DFT results

In experiments on BaSO4 (Pnma), a = 8.881 Å (synchrotron powder XRD, on the paper's own axes). At the optB88-vdW level, barite (BaSO<sub>4</sub>) shows a lattice parameter a of 8.893 Å, a b-axis lattice constant of 5.461 Å and a unit cell dimension c of 7.172 Å.
When PdGe (Pnma) is measured, a = 5.782, b = 3.481, c = 6.259 Å (on the paper's own axes). According to PBE0, orthorhombic PdGe has a lattice parameter a of 5.759 Å, a b-axis lattice constant of 3.563 Å and a unit cell dimension c of 6.228 Å.
Experiment gives BaCuSeF (P4/nmm) a = 4.239, c = 9.122 Å. At the PBE0 level, BaCuSeF [P4/nmm] shows a lattice parameter a of 4.236 Å and a unit cell dimension c of 9.196 Å.
Experimentally, RbTiO(AsO4) (Pna21) has a = 13.261, b = 6.679, c = 10.769 Å (295 K, diffraction, on the paper's own axes). At the LDA level, RbTiO(AsO<sub>4</sub>) [No. 33] shows a lattice parameter a of 13.080 Å, a b-axis lattice constant of 6.586 Å and a unit cell dimension c of 10.656 Å.
As measured, MoPt (Pmma) has a = 4.475, b = 2.729, c = 4.914 Å (on the paper's own axes). According to MS2, B19 MoPt has a lattice parameter a of 4.455 Å, a b-axis lattice constant of 2.714 Å and a unit cell dimension c of 4.922 Å.
Experimentally, Re3B (Cmcm) has a = 2.89, b = 9.313, c = 7.258 Å (diffraction, on the paper's own axes). According to revPBE, Re<sub>3</sub>B [No. 63] has a lattice parameter a of 2.913 Å, a b-axis lattice constant of 9.421 Å and a unit cell dimension c of 7.355 Å.
When V5Si3 (I4/mcm) is measured, a = 9.428, c = 4.756 Å (tetragonal, W5Si3 type, high-temperature phase). At the PBE0 level, tetragonal V<sub>5</sub>Si<sub>3</sub> shows a lattice parameter a of 9.291 Å and a unit cell dimension c of 4.671 Å.
In the lab, CuSiO3·H2O (R-3) shows a = 14.61, c = 7.8 Å (dioptase (phenacite type)). At the PBE+D3 level, CuSiO<sub>3</sub>·H<sub>2</sub>O dioptase shows a lattice parameter a of 14.648 Å and a unit cell dimension c of 7.788 Å.
Experiment gives NaScSe2O6 (Pnma) a = 12.807, b = 5.465, c = 8.141 Å (298 K, diffraction, on the paper's own axes). According to revPBE+D3, orthorhombic NaScSe$_{2}$O$_{6}$ [Pnma, orthorhombic] has a lattice parameter a of 12.640 Å, a b-axis lattice constant of 5.537 Å and a unit cell dimension c of 8.186 Å.
In experiments on HoPt3 (Pm-3m), a = 4.064 Å (diffraction). At the PBEsol level, HoPt<sub>3</sub> [No. 221] shows a lattice parameter a of 4.047 Å.
When Ru2MnSi (Fm-3m) is measured, a = 5.887 Å (L21, 298 K). At the MS2 level, L21 Ru<sub>2</sub>MnSi shows a lattice parameter a of 5.858 Å.
Experiment gives Cs2Ba3(P2O7)2 (P212121) a = 9.017, b = 9.606, c = 18.689 Å (296 K, diffraction, on the paper's own axes). At the PBE0 level, Cs2Ba3(P2O7)2 [P212121] shows a lattice parameter a of 8.999 Å, a b-axis lattice constant of 9.774 Å and a unit cell dimension c of 18.814 Å.